Calculated properties

Calculations on PbZrO3 (space group P4mm) with WC yield a calculated band gap of 2.10 eV. Calculations on ZnHgTeSe (space group R3m, No. 160) with HSE06 yield a calculated band gap of 0.30 eV. Experiment gives SnSb (phase not stated) a band gap of 0 eV (a metal, no gap). Calculations on SnSb (tin antimonide) (space group P6/mmm, No. 191) (3/3 superlattice) with PBEsol yield a calculated band gap of 0.00 eV. With WC, we obtain for Ti2TaVMo2 (space group Imm2) (1 + 1 superlattice) an electronic density of states near the Fermi level (within about 0.4 eV) of 0.874 states/eV per atom. With GLLB-SC, we obtain for PbCaCl$_{4}$ (space group R-3m, No. 166) (1/1 superlattice) (remark: doubtful) a hole eff. mass (directional harmonic avg.) of 1.095 m_e. Calculations on TiHfN$_{2}$ (space group C2/m, No. 12) with LDA yield an electronic density of states near the Fermi level (within about 0.4 eV) of 0.375 states/eV per atom. Calculations on a nanosheet of GaInSeTe with HSEsol yield a calculated band gap of 2.43 eV. With MACE-MPA-0 (machine-learned potential), we obtain for Sn$_{2}$BiLiO$_{6}$ (space group R3, No. 146) a B$_{0}$ of 105 GPa. With PET-OMat-S (machine-learned potential), we obtain for GaInSb$_{2}$ (space group P3m1, No. 156) (4/4 superlattice) an average volume per atom of 33.3 Å^3/atom. Calculations on CdMgSeS (space group I2$_{1}$2$_{1}$2$_{1}$, No. 24) (1/1 superlattice) with PBEsol yield a formation energy of -0.95 eV per atom. Calculations on a nanosheet of Al$_{2}$TeSe (double layer, interlayer rotation 180°, Se at the Te top site) with HSE06@PBE (remark: doubtful) yield an electron affinity χ of 3.40 eV. With rev-vdW-DF2, we obtain for a nanosheet of GeSb$_{2}$Se$_{4}$ (double layer, interlayer rotation 180°, Se at the Ge top site) (remark: doubtful) a work function Φ of 5.79 eV. With LDA (VWN), we obtain for NiPtCo (space group Imm2, No. 44) a net spin moment of 0.92 μB/atom. Experimentally, BiLi2Ag (F-43m) has a volume of 19.10 Å³/atom (diffraction). Calculations on BiLi$_{2}$Ag (space group Fm-3m, No. 225) with PBEsol (remark: doubtful: the cell's symmetry or starting geometry may have kept it from a lower structure) yield an average volume per atom of 18.0 Å^3/atom. Calculations on PdPtFe$_{2}$ (space group Pmmm, No. 47) with revPBE yield a calculated band gap of 0.00 eV. With PBE, we obtain for Nb$_{2}$TaHfC$_{4}$ (space group P-6m2, No. 187) (2/2 superlattice) a formation energy of -0.54 eV per atom. Calculations on a nanosheet of InSe (indium monoselenide) (2L, θ = 180°, Se-over-hollow registry) with optB86b-vdW yield a calculated band gap of 0.94 eV. Calculations on Cu$_{3}$NiCo$_{4}$ (space group P2, No. 3) with PBE yield an electronic density of states near the Fermi level (within about 0.4 eV) of 1.059 states/eV per atom, a spin polarization near the Fermi level of -67.93 % and a maximum local spin moment of 1.705 μ_B. Calculations on a nanosheet of TiSe$_{2}$ (titanium diselenide) (2L, parallel orientation, Se eclipsing Se) with WC yield a VBM depth below vacuum of 5.97 eV. Calculations on orthorhombic AlAs2GaIn2Sb2 (space group Pmm2) (2/2 superlattice) with MS2 yield a calculated band gap of 0.26 eV. With HSE06, we obtain for a nanosheet of CdF$_{2}$ (cadmium(II) fluoride) (double layer, interlayer rotation 180°, F at the Cd top site) a calculated band gap of 5.27 eV. With LDA, we obtain for Cr$_{2}$VNbTi$_{2}$N$_{6}$ (space group P3m1, No. 156) (1/1 superlattice) a net spin moment of 0.31 μB/atom. Calculations on Ta$_{2}$LuLaO$_{8}$ (space group C2, No. 5) (1/1 superlattice) with SevenNet-0 (machine-learned potential) yield a B$_{0}$ of 139 GPa. Calculations on rocksalt titanium mononitride with vdW-DF-C09 yield an electronic density of states near the Fermi level (within about 0.4 eV) of 0.399 states/eV per atom. With PBE, we obtain for Nb$_{3}$TaC$_{2}$N$_{2}$ (space group Pmm2, No. 25) (2/2 superlattice) an average volume per atom of 11.0 Å^3/atom. With r²SCAN+rVV10, we obtain for MoWTa (space group Fmm2, No. 42) an electronic density of states near the Fermi level (within about 0.4 eV) of 0.471 states/eV per atom. Calculations on WTaN$_{2}$ (space group P3m1, No. 156) with revPBE yield an electronic density of states near the Fermi level (within about 0.4 eV) of 0.627 states/eV per atom. Experiment gives ZnO (P63mc) a band gap of 3.3 eV (adamantine, 300 K). With HSE06@PBE, we obtain for wurtzite ZnO (space group P63mc) a calculated band gap of 2.45 eV. With PBE+D3(BJ), we obtain for a sheet of ZrS2 a lattice parameter a of 3.642 Å, an average distance from each atom to its closest neighbor of 2.559 Å and a thickness between the outermost atoms of 2.918 Å. Calculations on Sr2N (space group R-3m) with PET-OMat-S (machine-learned potential) yield an average volume per atom of 30.2 Å^3/atom. Calculations on Tl$_{4}$EuSr (space group P-6m2, No. 187) (1/1 superlattice) with PW91+U yield a calculated band gap of 0.00 eV. Calculations on AgTaO$_{3}$ (silver tantalate) (space group R-3c, No. 167) with PBEsol yield a hole eff. mass (directional harmonic avg.) of 1.779 m_e.